{"compound": "antifluorite Li₂Se", "space_group": "Fm3̄m, no. 225", "method": "DFT (LDA)", "calculated energy gap [eV]": 2.74}
{"compound": "KPb2Cl5", "space_group": "P21/c", "method": "r2SCAN+D3", "remark": "it relaxed far from the starting structure; the highest of several in any direction", "wavenumber of the LO mode at the zone centre [1/cm]": 231}
{"compound": "rock salt EuSe", "method": "HSEsol", "spin magnetic moment of Eu [μ_B]": 6.90, "observed": "ordered moment = 6.96 μB (NaCl type, for Eu, extrapolated to 0 K)"}
{"compound": "rock salt BaTe", "space_group": "Fm3̄m, no. 225", "method": "BEEF-vdW", "atomic volume [A^3/atom]": 45.1, "observed": "volume = 42.62 Å³/atom (diffraction)"}